DFT results

Within DFT (PBE), LiSbOTe [R3m] is found to have a calculated minimum direct band gap of 1.500 eV.
orthorhombic barium chloride [Pnma] was studied in HSE06@PBE, where its calculated minimum direct band gap equals 6.332 eV.
TiYAl2O6 [R32] was studied in SevenNet-l3i5 (machine-learned potential), where its cell volume per atom equals 9.9 Å³ per atom.
SnSi$_{2}$ [Fm$\bar{3}$m] was studied in GFN1-xTB (tight binding), where its cell volume per atom equals 21.8 Å³ per atom.
In the lab, Ta2O5 (Pmmm) shows a volume of 12.73 Å³/atom (diffraction). tantalum(V) oxide [Cmmm] was studied in DFT (PBEsol), where its cell volume per atom equals 13.8 Å³ per atom.
Within PBEsol+D3(BJ), Zn$_{3}$BeS$_{4}$ [P3m1] is found to have a hole eff. mass (directional harmonic avg.) of 0.493 mₑ.
As measured, unstrained AlN (wurtzite, P63mc) has a band gap of 6.2 eV (298 K). Within HSE06@PBE, 2H-aluminum nitride (-0.5% biaxial strain in the (0001) plane) is found to have a calculated energy gap of 5.50 eV.
RbLaS2 [R-3m] (biaxial ε∥ = +1%, (0001) plane) was studied in WC, where its calculated minimum direct band gap equals 2.774 eV.
Within r2SCAN meta-GGA, Sn$_{2}$HfSr$_{3}$S$_{9}$ [Cmmm] is found to have a formation energy per atom of -1.32 eV/atom.
Within PET-OMat-S (machine-learned potential), Ag$_{3}$Mn [Cmmm] (remark: not the ground state) is found to have a softest optical mode frequency at q = 0 (negative if unstable) of 57.20 cm⁻¹.
Within PBE+D3(BJ), AlGa$_{2}$P$_{3}$ [P3m1] is found to have a calculated energy gap of 1.49 eV.
Within PET-MAD-S 1.6 (machine-learned potential), ReV$_{2}$NbZr$_{2}$ [C2/m] (-3% biaxial strain in the (010) plane) is found to have an elastic strain energy of 27.65 meV/atom and a direction-averaged in-plane stress σ$_{ip}$ (positive for tension) of -8.732 GPa.
Within SevenNet-l3i5 (machine-learned potential), Ta$_{6}$BSi$_{2}$ [P$\bar{6}$2m] (remark: without LO-TO splitting) is found to have a highest Γ-point phonon frequency of 479 cm⁻¹.
Within DFT-LDA, Zn$_{3}$SeTe$_{2}$ [I$\bar{4}$m2] (remark: without LO-TO splitting) is found to have a highest Γ-point phonon frequency of 219 cm⁻¹.
Sn$_{2}$CuCoNb$_{2}$ [P3m1] was studied in DFT (PBE), where its cell volume per atom equals 17.5 Å³ per atom.
Sn$_{2}$InN [P6$_{3}$/mmc] was studied in PET-OMAD-S (machine-learned potential), where its formation energy per atom equals 0.21 eV/atom.